{"compound": "monoclinic WSnO5", "space_group": "Cm, no. 8", "method": "r2SCAN meta-GGA", "mean electron effective mass [m_e]": 1.75}
{"compound": "NaCl-type YSe", "system": "Te atom occupying a Se lattice site, 1 in 16", "method": "r2SCAN meta-GGA", "density of states within about 0.4 eV of the Fermi level [states/eV per atom]": 0.500}
{"compound": "sinoite (Si2N2O)", "system": "P atom occupying an O lattice site, 16.7% P", "method": "DFT (PBEsol)", "lattice constant a [Å]": 9.154, "lattice constant b [Å]": 5.502, "lattice constant c [Å]": 4.861, "mean distance from the doped site to its 2 nearest neighbours [Å]": 2.190, "change in volume per atom [%]": 1.992}
{"compound": "B2 AlRu", "space_group": "Pm-3m, no. 221", "method": "DFT (PBEsol)", "volume [Å³/atom]": 13.2, "experiment": "volume = 13.39 Å³/atom (diffraction)"}
{"compound": "IrPt", "space_group": "Pmmn", "system": "Au substituting for Pt, 1 in 16", "method": "DFT (PBE)", "remark": "doubtful: it includes the strain energy of another functional's geometry", "substitution energy [eV]": 0.85}
{"compound": "monoclinic AlGa2In2Sb5", "space_group": "Cm, no. 8", "system": "Sn atom occupying an In lattice site (site 2 of 2), 1 in 6", "method": "PET-MAD-S 1.6 (machine-learned potential)", "substitution energy [eV]": 0.55}
{"compound": "Mg4CdO5", "space_group": "Immm", "system": "(010) surface, 6.5 Å film", "method": "DFT-LDA", "ionization energy [eV]": 5.29}
{"compound": "monoclinic BiSbTe3", "space_group": "P2/m, no. 10", "method": "SevenNet-l3i5+D3(BJ) (machine-learned potential)", "lowest optical phonon at the zone centre (negative if imaginary) [cm⁻¹]": 37.64}